Computed values

CaSc2Se4 in P2/m was studied in r2SCAN+rVV10, where its atomic volume equals 25.1 Å³/atom.

Within r2SCAN+D4, Bi2PtSe2S3 in P-3m1 is found to have an atomic volume of 24.4 Å³/atom.

Rb3LuGe3O9 in C222_1 was studied in DFT-r2SCAN, where its atomic volume equals 18.7 Å³/atom.

Within DFT-r2SCAN, Ac4Ir3 in I-43d is found to have an atomic volume of 28.7 Å³/atom.

Within rev-vdW-DF2, SrPdN in P42/mmc is found to have an atomic volume of 18.7 Å³/atom.

LiCa2OsH6 in Fm-3m was studied in DFT-r2SCAN, where its atomic volume equals 10.0 Å³/atom.

Within DFT-r2SCAN, CsCu2I3 in Cmcm is found to have an atomic volume of 35.7 Å³/atom. As measured, it has a volume of 35.30 Å³/atom (diffraction).

SrPt3Al2 in P6/mmm was studied in DFT-PBEsol, where its atomic volume equals 18.0 Å³/atom. When it is measured, the volume is 18.02 Å³/atom (293 K, diffraction).